Computed values

* Sc3Ru2Ni in Cmmm: HSE06 calculated band gap 0.00 eV
* Ba4Hg intermetallic in I4/m: BEEF-vdW calculated band gap 0.00 eV
* Ti3Zr intermetallic in P-6m2: HSE06 calculated band gap 0.00 eV [measured: Ti0.75Zr0.25 (alloy, α (hcp), P63/mmc): band gap = 0 eV (a metal, no gap)]
* Si4C3Ge in Pmm2, at 12 GPa: PBEsol calculated band gap 0.00 eV
* oxygen in P4_2/mnm: r2SCAN+D3(BJ)-ATM calculated band gap 2.12 eV
* RbBrCl2 in R-3m: r2SCAN calculated band gap 2.60 eV
* lead selenide (Pb6Se5) in C2/m: HSE06 calculated band gap 0.00 eV
* ZrAgGa intermetallic in C2/m: BEEF-vdW calculated band gap 0.00 eV
* cesium zinc phosphide (CsZn4P3) in R-3m: r2SCAN calculated band gap 0.58 eV
* CuO2F6 in P-1, at 1 GPa: rVV10 calculated band gap 0.00 eV
* scandium gallium carbide (Sc2GaC) in R3m: r2SCAN+SOC calculated band gap 0.00 eV
* CdAl5 intermetallic in P-1: PBEsol calculated band gap 0.00 eV
* HfNbSi2C4 in P3m1, -0.75% biaxial strain in the (0001) plane: HSE06 calculated band gap 0.00 eV
* cubic perovskite potassium tantalum oxide, +0.75% biaxial strain in the (110) plane: DD-r2SCANH calculated band gap 3.93 eV [measured: KTaO3 (Pm-3m): band gap = 3.6 eV (n-type)]
* magnesium copper phosphide (MgCuP) in P6_3mc: HSE06 calculated band gap 1.01 eV
* Pb2SnSSe2 in P-3m1, +2% biaxial strain in the (10-10) plane: PBEsol calculated band gap 0.00 eV
* Pt3Pb in Pm-3m, on the lattice of Pt3Al: OFR2 calculated band gap 0.00 eV
* RuIr2 intermetallic in P-3m1: HSE06 calculated band gap 0.00 eV
* MoSiGe in P3_212, +1.5% biaxial strain in the (0001) plane: HISS calculated band gap 0.63 eV
* SrZnO2 in R-3m: vdW-DF3-opt1 calculated band gap 2.39 eV [measured: SrZnO2 (Pnma): band gap = 3.95 eV (nanostructure, optical absorption edge)]
* In4BAs5 in R3m: LDA calculated band gap 0.00 eV
* AuAlSe2O8 in C2/m: HSE06 calculated band gap 3.22 eV
* Ac4Se3STe2 in Cm, +0.5% uniaxial strain along [010]: HSE06 calculated band gap 2.68 eV
* gallium aluminum nitride (Ga5AlN6) in C222: r2SCAN0 calculated band gap 4.54 eV
* V3B4 in Immm: LDA calculated band gap 0.00 eV
* hafnium mercury sulfide (HfHgS2) in P3m1: TASK calculated band gap 0.66 eV
* Mg2Pb3S5 in R-3m, +2% uniaxial strain along [1-100]: HSE06 calculated band gap 0.80 eV
* strontium rhodium germanide (SrRh2Ge2) in I4/mmm: HSE06 calculated band gap 0.00 eV
* BiSbAs2 in R3m, +1% uniaxial strain along [1-100]: HSE06+D3(BJ) calculated band gap 0.00 eV
* Cu3TaS2Te2 in Cmm2, at 6 GPa: PBEsol calculated band gap 0.94 eV
* indium bismuth oxide (InBiO4) in Cmmm, +1.5% biaxial strain in the (001) plane, other dimensions held: HSE06 calculated band gap 0.76 eV
* Eu3Sn2Se2Te3 in R3m: PBEsol calculated band gap 0.00 eV